Computed values

[PBEsol] PdSn [Pnma, orthorhombic], biaxially strained by +2% in the (100) plane, cell otherwise fixed: density of states within about 0.2 eV of the Fermi level = 0.254 states/eV per atom, mean in-plane stress, positive in tension = 4.250 GPa
[MACE-MPA-0 (machine-learned potential)] Bi2RuFeO6 [Cm, monoclinic]: volume = 13.6 Å³/atom
[SevenNet-l3i5 (machine-learned potential)] Hf3Zr3AlPb [R-3, rhombohedral]: volume = 21.5 Å³/atom
[GW (G₀W₀@PBE)] tetragonal perovskite SrSnO3: theoretical band gap = 2.98 eV [measured: SrSnO3 (perovskite, Pnma): optical gap = 4.06 eV]
[LDA] NaCl-type ZnS (remark: doubtful: it includes the strain energy of another functional's geometry): formation energy = -0.61 eV/atom [measured: ZnS (phase not stated): formation enthalpy = -48.5 kcal/mol (298 K)]
[LDA] orthorhombic CaHfO3 [Pnma, orthorhombic], +1% biaxial strain parallel to (100): longest distance from Hf to its first shell of neighbours = 2.074 Å, strain normal to the (100) plane = -0.687 %
[r2SCAN] SiO2 [Fddd, orthorhombic]: volume = 13.7 Å³/atom [measured: SiO2 (P3221): volume = 12.55 Å³/atom (diffraction)]
[PET-OMat-S (machine-learned potential)] KLaTi2O6 [I-42m, tetragonal]: volume = 12.2 Å³/atom